Simulation summary

crystal  symmetry  experiment  theory  remark  volume [Å³ per atom]
zinc-blende BP  F-43m  volume 11.68 Å³/atom (diffraction)  rev-vdW-DF2  -  12
alpha-cadmium arsenide  I41/acd  volume 25.36 Å³/atom (100 K, diffraction)  optB86b-vdW  -  26
D022 TaPd3  I4/mmm  volume 15.01 Å³/atom (diffraction)  AM05  -  15
SnP2S6  R3  -  revPBE  it relaxed far from the starting structure  34